Calculated properties

formula; space group; system; expt.; theory; remark; result
AuInMn2; P4/mmm, #123; -1% biaxial strain in the (110) plane; -; PBE; -; "density of states within about 0.4 eV of the Fermi level 0.588 states/eV per atom; largest spin moment on one atom 3.632 μB; energy relative to the unstrained cell 2.182 meV/atom; mean in-plane stress, positive in tension -1.994 GPa"
GaInLa2Ni8; P-6m2, #187; -; -; PBEsol; doubtful: the average over energy may be far from the value at the Fermi level itself, and can even change the other way; density of states within about 0.4 eV of the Fermi level 0.707 states/eV per atom
C7GeSi6Sn2; P3m1, #156; +2.4% biaxial strain in the (0001) plane; -; r2SCAN+rVV10; -; density of states within about 0.4 eV of the Fermi level 0.082 states/eV per atom
HfNbSi8Ti2; Amm2, #38; -; -; r2SCAN+rVV10; -; density of states within about 0.4 eV of the Fermi level 0.308 states/eV per atom
MoS6V2; P42/mnm, #136; at 15 GPa; -; PBEsol; -; density of states within about 0.4 eV of the Fermi level 0.601 states/eV per atom
CoZnO2; P-4m2; -; -; AM05; doubtful; density of states within about 0.4 eV of the Fermi level 0.446 states/eV per atom
Al7CoTi4; Imm2, #44; -3% biaxial strain in the (001) plane; -; PBE; -; "density of states within about 0.4 eV of the Fermi level 0.578 states/eV per atom; energy relative to the unstrained cell 21.54 meV/atom; mean in-plane stress, positive in tension -8.050 GPa"
MoNb3S7Se; P3m1, #156; -; -; r2SCAN+D3(BJ); doubtful; density of states within about 0.4 eV of the Fermi level 0.512 states/eV per atom
cementite-type CNi3; -; +3.6% uniaxial strain along [001]; -; r2SCAN; -; "density of states within about 0.4 eV of the Fermi level 0.665 states/eV per atom; energy relative to the unstrained cell 7.800 meV/atom; uniaxial stress, positive in tension 7.748 GPa"
Si8W3Zr; Cm, #8; -; -; PBEsol; -; density of states within about 0.4 eV of the Fermi level 0.415 states/eV per atom
Ba2Cu3LuO6; P4/mmm, #123; -0.8% biaxial strain in the (001) plane; -; r2SCAN; doubtful: the average over energy may be far from the value at the Fermi level itself, and can even change the other way; density of states within about 0.4 eV of the Fermi level 0.324 states/eV per atom
CrN; I4/mmm, #139; -; CrN (orthorhombic antiferromagnetic, Pnma): ordered moment = 2.36 μB (for Cr, neutron diffraction); PW91; -; "density of states within about 0.4 eV of the Fermi level 0.447 states/eV per atom; largest spin moment on one atom 2.273 μB"